HSE predicts that the (0001) surface of Au (R-3m) (21.4 Å film) has a calculated bandgap of 0.0 eV. Experiment gives bulk Au (phase not stated) a band gap of 0 eV (a metal, no gap).

HSE12s gives a (001)-oriented surface of aluminum oxide Al2O3 (P2_1/c, no. 14) (5.0 Å film) a calculated bandgap of 5.9 eV. When bulk Al2O3 (sapphire, R-3c) is measured, the band gap is 9.0 eV.

optPBE-vdW gives TbGa2 (P6/mmm) a calculated bandgap of 0.0 eV.

r²SCAN+rVV10 predicts that a (110)-oriented surface of intermetallic Nb5WMn4 (P4/mmm, no. 123) (8.7 Å film) has a calculated bandgap of 0.0 eV.

GGA-PBEsol gives the (100) surface of CoAlGe (P4/nmm) (5.8 Å film) a calculated bandgap of 0.0 eV.

HSE gives Rb2K2Cd2SnSi (Amm2) a calculated bandgap of 0.5 eV.

HSE predicts that a (110)-oriented surface of intermetallic Sc5Rh4Sn (P4/mmm, no. 123) (8.9 Å film) has a calculated bandgap of 0.0 eV.

HSE predicts that a (110)-oriented surface of intermetallic NbRh2Al3 (P4/mmm, no. 123) (10.4 Å film) has a calculated bandgap of 0.0 eV.

GGA-PBEsol gives a (001)-oriented surface of gamma-CsPbI3 (Pnma, no. 62) (8.8 Å film) a calculated bandgap of 2.6 eV.

HSE gives the nickel tin sulfide Ni2SnS4 (Fd-3m, no. 227) a calculated bandgap of 0.0 eV.

r²SCAN gives a (11-20)-oriented surface of Br6 K1 Na1 Te1 (P312, no. 149) (11.0 Å film) a calculated bandgap of 1.2 eV.

HSE gives a (010)-oriented surface of radium magnesium sulfide RaMg2S3 (Immm, no. 71) (13.0 Å film) a calculated bandgap of 3.1 eV.

PBEsol+DMFT gives a (010)-oriented surface of intermetallic MgNi5 (Cmmm, no. 65) (10.7 Å film) a calculated bandgap of 0.0 eV.

r²SCAN gives the (010) surface of Al2AsSb (R-3m) (7.6 Å film) a calculated bandgap of 0.0 eV.

HSE predicts that a (100)-oriented surface of barium chromium oxide BaCrO4 (I4_1/amd, no. 141) (11.7 Å film) has a calculated bandgap of 4.1 eV. In the lab, bulk BaCrO4 (Pnma) shows a band gap of 2.6 eV.

SCAN+rVV10 gives a (110)-oriented surface of intermetallic Pd2AuBi (Fm-3m, no. 225) (4.6 Å film) a calculated bandgap of 0.0 eV.

SG4 gives intermetallic Nb3WMo2 (Imma, no. 74) a calculated bandgap of 0.0 eV.

HSE predicts that the (11-20) surface of Ba2SeTe (R-3m) (14.3 Å film) has a calculated bandgap of 2.3 eV.

GGA-PBEsol gives a (100)-oriented surface of calcium rhodium silicide CaRh2Si2 (I4/mmm, no. 139) (4.0 Å film) a calculated bandgap of 0.0 eV.

GW (G0W0 from PBE) gives a (100)-oriented surface of copper indium telluride CuInTe2 (Pmn2_1, no. 31) (6.6 Å film) a calculated bandgap of 1.3 eV. When bulk CuInTe2 (I-42d) is measured, the band gap is 0.95 eV.

r²SCAN+rVV10 gives an isolated sheet of Pt3 Se5 Te5 V2 (Cm, no. 8) (2 layers) a calculated bandgap of 0.0 eV.

HISS gives intermetallic ZrW2 (P6_3/mmc, no. 194) a calculated bandgap of 0.0 eV. Experimentally, ZrW2 (Fd-3m) has a band gap of 0 eV (a metal, no gap).

HISS+SOC predicts that the (001) surface of Ta4NbC4 (I4/m) (4.4 Å film) has a calculated bandgap of 0.0 eV.

HISS gives a (110)-oriented surface of intermetallic ZrAg2In (Fm-3m, no. 225) (9.5 Å film) a calculated bandgap of 0.0 eV.

HISS predicts that a (100) surface slab of magnesium hafnium titanium nitride Mg3Hf2TiN6 (about 13 Å thick (on the ordered crystal's own axes)) has a calculated bandgap of 2.5 eV.

HSE predicts that the calcium tin telluride CaSn2Te3 (P-3m1, no. 164) has a calculated bandgap of 0.9 eV.

HSE predicts that a (100)-oriented surface of gold gallium germanide Au5Ga2Ge2 (C2/m, no. 12) (10.7 Å film) has a calculated bandgap of 0.0 eV.

LDA predicts that a (100)-oriented surface of calcium nickel silver germanide CaNiAgGe (P4/nmm, no. 129) (7.9 Å film) has a calculated bandgap of 0.0 eV.

r²SCAN predicts that USbBi (P4/nmm) has a calculated bandgap of 0.0 eV.

HSE gives Hg2 Mg1 Se2 Te8 Zn7 (Cm, no. 8) a calculated bandgap of 1.1 eV.

HISS gives a (010)-oriented surface of intermetallic La8Ag2Al (C2/m, no. 12) (7.7 Å film) a calculated bandgap of 0.0 eV.

TM predicts that the copper aluminum germanide CuAlGe (F-43m, no. 216) has a calculated bandgap of 0.0 eV.